Computed values

triclinic Cd4Hg2S4TeSe (space group P1) by DFT (LDA) → mixing energy relative to Cd2HgS2Te and Cd2HgS2Se in the Cm structure 2.101 meV/atom
hexagonal HfZr3Nb2N6 (space group P-6m2) by PET-MAD-S 1.6 (machine-learned potential) (remark: without LO-TO splitting) → highest phonon wavenumber at q = 0 (without LO–TO splitting) 668 cm-1
tetragonal TaVIr6Al4 (space group I4/mmm), -1.2% strain applied along the [001] axis by DFT-r2SCAN → min. optical phonon freq. at Γ (imag. as negative) 88.18 cm-1
trigonal PbCd2Se3 (space group P3m1) by PET-OMAD-S (machine-learned potential) → formation energy -0.46 eV/atom
tetragonal V2Ir3In (space group P4/mmm) by DFT-HSE06 → calculated bandgap 0.00 eV
tetragonal AgHg2InS4 (space group I-42m), +3% strain applied along the [001] axis by DFT (LDA) (remark: without LO-TO splitting) → highest phonon wavenumber at q = 0 (without LO–TO splitting) 314 cm-1
Pb2TiNbO6 (space group P4/mmm), +2% biaxial strain in the (001) plane by DFT-PBEsol → V/N 13.0 Å3/atom
rhombohedral Al5P2As2Sb (space group R3m), at 1.5 gigapascals by PBE0 → calculated bandgap 1.52 eV
monoclinic Pb4S2SeTe (space group Cm) by PET-OMAD-S (machine-learned potential) (remark: without LO-TO splitting) → highest phonon wavenumber at q = 0 (without LO–TO splitting) 190 cm-1
zincblende cadmium selenide (space group F-43m), -1.6% strain applied along the [111] axis by DFT-HSE06 → calculated smallest valence-to-conduction band gap at the same k-point 1.460 eV [measured: unstrained CdSe (sphalerite, F-43m): band gap 1.7 eV (300 K, direct)]
trigonal CaCdO2 (space group P3_121), in the unit cell of SrCdO2 by DFT-PBEsol → min. optical phonon freq. at Γ (imag. as negative) 72.54 cm-1, average high-frequency dielectric constant 4.542, long-wavelength index of refraction (isotropic average) 2.131
cubic Mo (molybdenum) (space group Im-3m), +1.5% strain applied along the [001] axis by AM05 → basal-plane ρλ 5.903 10⁻¹⁶ Ω m², ρλ along the c-axis 6.012 10⁻¹⁶ Ω m², energy relative to the unstrained structure 4.750 meV/atom, σ (uniaxial, tension positive) 6.381 GPa
orthorhombic RuWO5 (space group Amm2) by DFT-PBEsol → electronic density of states near the Fermi level (within about 0.2 eV) 0.243 states/eV per atom, G_VRH 93.43 GPa, E_Hill 245.4 GPa, Voigt-Reuss-Hill Poisson ratio ν_VRH 0.313, polycrystalline P-wave velocity 7.116 km s⁻¹, polycrystalline transverse sound velocity 3.711 km s⁻¹
ReSn4 (space group I4/mmm) by DFT-r2SCAN → bulk modulus B 81 GPa
tetragonal Ca2LaAlN (space group P4/mmm), in the unit cell of Ca2LaInN by r²SCAN+SOC → electronic density of states near the Fermi level (within about 0.2 eV) 0.888 states/eV per atom
CrB-type yttrium monosilicide, -3% strain applied along the [010] axis by DFT-r2SCAN → electronic density of states near the Fermi level (within about 0.2 eV) 0.472 states/eV per atom, average band velocity magnitude at EF 4.782 10⁵ m/s, energy relative to the unstrained structure 13.04 meV/atom, σ (uniaxial, tension positive) -6.555 GPa
ZrHfNbN3 (space group P3m1), -2.25% biaxial strain in the (0001) plane by DFT (LDA) → V/N 10.8 Å3/atom
cubic CaAlNi4 (space group F-43m), in the unit cell of CaMgNi4 by DFT-r2SCAN (remark: without LO-TO splitting) → highest phonon wavenumber at q = 0 (without LO–TO splitting) 297 cm-1
orthorhombic CoPS (cobalt phosphosulfide) (space group Pmn2_1), -1% strain applied along the [100] axis by DFT-HSE06 → min. optical phonon freq. at Γ (imag. as negative) 205.6 cm-1
orthorhombic Ba2GeO4 (barium orthogermanate) (space group Ama2), in the unit cell of Sr2GeO4 by DFT-r2SCAN (remark: without LO-TO splitting) → highest phonon wavenumber at q = 0 (without LO–TO splitting) 799 cm-1
cubic ordered Zr0.5Hf0.5Ru (space group Fm-3m), in the unit cell of ZrNbRu2 by DFT-r2SCAN → electron-phonon coupling constant λ 0.135, electron MFP at room temperature 39.47 nm
CaNi4O8 (space group R-3m), +1.5% biaxial strain in the (0001) plane, other dimensions held by DFT (LDA) → net magnetization 0.14 μB per atom
tetragonal In2NAs (space group P-4m2), (001)-plane biaxial strain: -0.8% by DFT (LDA) → V/N 20.6 Å3/atom
tetragonal B2Al3As5 (space group I-4m2) by r²SCAN+D3(BJ)+SOC → V/N 18.7 Å3/atom
orthorhombic ordered BaSe0.75Te0.25 (space group Pmmm) by DFT-r2SCAN (remark: doubtful) → effective mass of electrons 0.41 m₀
tetragonal ordered Mg0.8Zn0.2O (space group I4/m) by PET-MAD-S 1.6 (machine-learned potential) → min. optical phonon freq. at Γ (imag. as negative) 196.1 cm-1, direction-averaged lattice contribution to the thermal conductivity at room temperature 16.70 W/m·K, in-plane (⊥ c) lattice thermal conductivity at room temperature 15.66 W/m·K, κL along the c axis at room temperature 18.77 W/m·K, mean κ_lat of the monoisotopic crystal at room temperature 17.26 W/m·K
monoclinic Li3VO4 (lithium orthovanadate) (space group C2/m), in the unit cell of Li3TaO4 by SCAN → calculated smallest valence-to-conduction band gap at the same k-point 1.584 eV [measured: unstrained Li3VO4 (Pmn21): optical gap 3.87 eV (single crystal, UV-visible transmission edge)]
rhombohedral MgCd4S2Se3 (space group R3m), -4.5% strain applied along the [0001] axis by r²SCAN+rVV10 → V/N 26.1 Å3/atom
Pt5GaP (space group P4/mmm), -3% uniaxial strain along [110] by r²SCAN+SOC → V/N 14.9 Å3/atom
tetragonal YZnSi (space group I4_1md) by DFT-HSE06 → formation energy -0.69 eV/atom
orthorhombic In2Ga3P3S3 (space group Pmm2) by DFT-PBEsol → min. optical phonon freq. at Γ (imag. as negative) 23.75 cm-1
γ′-TaCo3, (001)-plane biaxial strain: -0.75% by DFT-r2SCAN → min. optical phonon freq. at Γ (imag. as negative) 176.2 cm-1